Simulation summary

Calculations on GaPdMn$_{2}$N in P4/mmm (on the lattice of FePdMn2N) with DFT-PBEsol (remark: doubtful) yield a near-Fermi-level density of states (DOS, window half-width ≈ 0.2 eV) of 0.666 states/eV per atom.
Calculations on Nb6MoPd in Cmmm with r2SCAN-L yield a near-Fermi-level density of states (DOS, window half-width ≈ 0.2 eV) of 0.794 states/eV per atom.
Calculations on CoCd in P6/mmm (spins parallel) with BLYP yield a near-Fermi-level density of states (DOS, window half-width ≈ 0.2 eV) of 0.816 states/eV per atom, a degree of spin polarisation around E$_{F}$ of -56.12 % and a largest atomic spin magnetic moment of 1.453 μB.
Calculations on CoAu$_{3}$Cu in C2/c with DFT-PBEsol (remark: not the ground state) yield a near-Fermi-level density of states (DOS, window half-width ≈ 0.2 eV) of 1.082 states/eV per atom, a degree of spin polarisation around E$_{F}$ of -72.75 % and a largest atomic spin magnetic moment of 1.681 μB.
With DFT-HSE06, we obtain for CoSc$_{2}$O in R$\bar{3}$m (-2% uniaxial strain along [0001]) a near-Fermi-level density of states (DOS, window half-width ≈ 0.2 eV) of 0.453 states/eV per atom, an average band velocity magnitude at E$_{F}$ of 4.559 10⁵ m/s, a strain energy per atom of 3.870 meV per atom and a uniaxial normal stress (compression negative) of -4.256 GPa.
With AM05, we obtain for Zr$_{2}$MnRh in Cmmm a near-Fermi-level density of states (DOS, window half-width ≈ 0.2 eV) of 0.458 states/eV per atom.
With DFT-PBEsol, we obtain for rutile VO$_{2}$ in P4$_{2}$/mnm (-1.5% uniaxial strain along [110]) a near-Fermi-level density of states (DOS, window half-width ≈ 0.2 eV) of 0.499 states/eV per atom, a degree of spin polarisation around E$_{F}$ of 85.88 %, a largest atomic spin magnetic moment of 0.875 μB, a strain energy per atom of 3.260 meV per atom and a uniaxial normal stress (compression negative) of -7.396 GPa.
With optB88-vdW, we obtain for ζ′-Au$_{5}$Sn (remark: doubtful: the k-mesh, or the interpolation on it, may be too coarse) a near-Fermi-level density of states (DOS, window half-width ≈ 0.2 eV) of 0.283 states/eV per atom.
Measurements on TiCo2Sn (Fm-3m) find an ordered moment of 1.03 μB (for Co, Moment per Co). With DFT (LDA), we obtain for Heusler TiCo$_{2}$Sn in Fm$\bar{3}$m a near-Fermi-level density of states (DOS, window half-width ≈ 0.2 eV) of 0.834 states/eV per atom, an average band velocity magnitude at E$_{F}$ of 1.945 10⁵ m/s, a degree of spin polarisation around E$_{F}$ of -15.23 % and a largest atomic spin magnetic moment of 0.825 μB.
Calculations on La$_{2}$FeIr$_{4}$Si$_{3}$ in P$\bar{4}$m2 with optB86b-vdW (remark: not the ground state) yield a near-Fermi-level density of states (DOS, window half-width ≈ 0.2 eV) of 0.528 states/eV per atom, a degree of spin polarisation around E$_{F}$ of -1.91 % and a largest atomic spin magnetic moment of 2.288 μB.
Calculations on U3Si in I4/mcm with DFT-HSE06 (remark: doubtful: the k-mesh, or the interpolation on it, may be too coarse) yield a near-Fermi-level density of states (DOS, window half-width ≈ 0.2 eV) of 1.032 states/eV per atom.
Calculations on PbCd4S5 in I4/mmm (on the lattice of PbCd4Se5) with DFT-HSE06 yield a near-Fermi-level density of states (DOS, window half-width ≈ 0.2 eV) of 0.020 states/eV per atom.
Calculations on VBAsO in P4/nmm with DFT-r2SCAN yield a near-Fermi-level density of states (DOS, window half-width ≈ 0.2 eV) of 0.320 states/eV per atom, a degree of spin polarisation around E$_{F}$ of 82.81 % and a largest atomic spin magnetic moment of 2.341 μB.
With rVV10, we obtain for 1T-TiTe2 in P-3m1 a near-Fermi-level density of states (DOS, window half-width ≈ 0.2 eV) of 0.520 states/eV per atom and an average band velocity magnitude at E$_{F}$ of 3.741 10⁵ m/s.
With DFT (LDA), we obtain for CsKTl2Pb2 in P4mm (remark: doubtful: the k-mesh, or the interpolation on it, may be too coarse) a near-Fermi-level density of states (DOS, window half-width ≈ 0.2 eV) of 0.390 states/eV per atom.
Calculations on Ni2Ge3 in C2/c with LAK yield a near-Fermi-level density of states (DOS, window half-width ≈ 0.2 eV) of 0.338 states/eV per atom.
With r2SCAN+rVV10, we obtain for PtZrSe3Te in Pm a near-Fermi-level density of states (DOS, window half-width ≈ 0.2 eV) of 0.124 states/eV per atom.
Calculations on Co$_{7}$PtNi$_{2}$ in P3m1 with DFT-r2SCAN yield a near-Fermi-level density of states (DOS, window half-width ≈ 0.2 eV) of 0.711 states/eV per atom, a degree of spin polarisation around E$_{F}$ of -62.04 % and a largest atomic spin magnetic moment of 1.975 μB.
With DFT-PBEsol, we obtain for Hf$_{2}$ZrTiSi$_{4}$ in Pm (-4.5% uniaxial strain along [100], other dimensions held) a near-Fermi-level density of states (DOS, window half-width ≈ 0.2 eV) of 0.233 states/eV per atom, a strain energy per atom of 36.92 meV per atom and a uniaxial normal stress (compression negative) of -16.66 GPa.
Calculations on HfTi$_{4}$MoSi$_{4}$ in P4/m (-2.4% uniaxial strain along [110]) with OFR2 yield a near-Fermi-level density of states (DOS, window half-width ≈ 0.2 eV) of 0.474 states/eV per atom.
With DFT-PBEsol, we obtain for Ti$_{6}$Si$_{2}$BC in C2/m (-1% biaxial strain in the (001) plane) a near-Fermi-level density of states (DOS, window half-width ≈ 0.2 eV) of 0.644 states/eV per atom, a strain energy per atom of 2.787 meV per atom and a mean biaxial stress (tension positive) of -3.358 GPa.
With vdW-DF-C09, we obtain for InAl$_{2}$B$_{2}$BiSb$_{4}$ in Imm2 a near-Fermi-level density of states (DOS, window half-width ≈ 0.2 eV) of 0.084 states/eV per atom.
Calculations on V in P6$_{3}$/mmc with DFT (LDA) yield a near-Fermi-level density of states (DOS, window half-width ≈ 0.2 eV) of 1.614 states/eV per atom and an average band velocity magnitude at E$_{F}$ of 2.549 10⁵ m/s.
With MS-B86bl, we obtain for Sc$_{2}$Ti$_{6}$N in Fm$\bar{3}$m (+3% uniaxial strain along [001]) a near-Fermi-level density of states (DOS, window half-width ≈ 0.2 eV) of 1.292 states/eV per atom.
Calculations on RbKSc2P2O in I4mm with DFT-PBEsol yield a near-Fermi-level density of states (DOS, window half-width ≈ 0.2 eV) of 0.204 states/eV per atom.
Calculations on Sr$_{2}$CoAuIn$_{4}$ in Amm2 with DFT-HSE06 yield a near-Fermi-level density of states (DOS, window half-width ≈ 0.2 eV) of 0.429 states/eV per atom.
Calculations on SrAu2Ga2 in Fddd (on the lattice of SrRh2Ga2) with DFT-r2SCAN yield a near-Fermi-level density of states (DOS, window half-width ≈ 0.2 eV) of 0.429 states/eV per atom.
With DFT-r2SCAN, we obtain for W$_{2}$Hf$_{2}$C$_{3}$ in C2/m a near-Fermi-level density of states (DOS, window half-width ≈ 0.2 eV) of 0.382 states/eV per atom.
Calculations on cubic BaNbO$_{3}$ with DFT-PBEsol yield a near-Fermi-level density of states (DOS, window half-width ≈ 0.2 eV) of 0.241 states/eV per atom.
With rVV10, we obtain for Ta3MoC4 in I4/mmm a near-Fermi-level density of states (DOS, window half-width ≈ 0.2 eV) of 0.407 states/eV per atom.
Calculations on MnFePtNi$_{5}$ in Amm2 with BLYP yield a near-Fermi-level density of states (DOS, window half-width ≈ 0.2 eV) of 0.751 states/eV per atom, a degree of spin polarisation around E$_{F}$ of -32.62 % and a largest atomic spin magnetic moment of 3.285 μB.
Calculations on ZrCo$_{5}$ in P6/mmm with DFT (LDA) yield a near-Fermi-level density of states (DOS, window half-width ≈ 0.2 eV) of 1.716 states/eV per atom, a degree of spin polarisation around E$_{F}$ of -51.46 % and a largest atomic spin magnetic moment of 1.325 μB.